Formula	Space group	System	Functional	Remark	Result	lab value
1T-titanium(IV) selenide	-	-	optB88-vdW	the same as without the splitting, since it is a metal in optB88-vdW	highest phonon frequency as q → 0 including the nonanalytic term 286 1/cm	-
Rb2CuVS4	Fddd, orthorhombic	after r2SCAN+rVV10 structural relaxation	r²SCAN0	-	calculated bandgap energy 3.2 eV	-
B1 lanthanum monotelluride	-	-	DFT (PBEsol)	-	ΔHf -1.6 eV atom⁻¹	formation enthalpy = -279.2 kJ/mol (298 K, Knudsen effusion mass spectrometry)
delafossite copper(I) aluminate	R-3m, rhombohedral	-	r²SCAN+D4	-	ΔHf -2.3 eV atom⁻¹	-
hcp Tm	P63/mmc	-	vdW-DF2	4f moments left out	Tm spin moment 0.00 μB	ordered moment = 7 μB (hexagonal, for Tm, neutron diffraction)
alpha-arsenic(III) telluride	C2/m, monoclinic	-	SCAN	-	isotropic modulus of rigidity 15.1 GPa; isotropic Young's modulus 36.3 GPa; isotropic Poisson's ratio 0.206; elastic stiffness c11 26.7 GPa; elastic stiffness c12 6.4 GPa; elastic stiffness c13 5.8 GPa	-
manganese dibromide	P-3m1, trigonal	-	PBE+U	-	ΔHf -1.2 eV atom⁻¹	formation enthalpy = -379 kJ/mol (trigonal, 298 K)
K4Ge(P2S6)2	C2/c	-	HSE06+D3	-	unit-cell parameter a 11.790 Å; length of lattice vector b 7.642 Å; c-axis lattice parameter 22.914 Å; unit cell parameter beta 99.67 degrees	-
cobalt(II) tantalate	P4_2/mnm, tetragonal	-	RPBE	-	clamped-ion dielectric permittivity ε(∞) 6.40	-
TbIG (TbIG)	-	-	r2SCAN meta-GGA	-	average volume per atom 12 A^3/atom	volume = 12.02 Å³/atom (diffraction)
mixed-valence perovskite CsAuBr3	-	after r2SCAN+rVV10 structural relaxation	LC-ωPBE	-	calculated bandgap energy 4.5 eV	optical gap = 1.6 eV (distorted perovskite, optical reflectivity)
weissbergite (thallium antimony disulfide)	P-1, triclinic	-	vdW-DF2	it relaxed far from the starting structure	unit-cell parameter a 6.448 Å; length of lattice vector b 7.250 Å; c-axis lattice parameter 12.414 Å; unit-cell parameter α 106.79 degrees; unit cell parameter beta 95.44 degrees; unit cell angle ∠(a, b) 109.42 degrees	a = 6.123, b = 6.293, c = 11.838 Å (on the paper's own axes)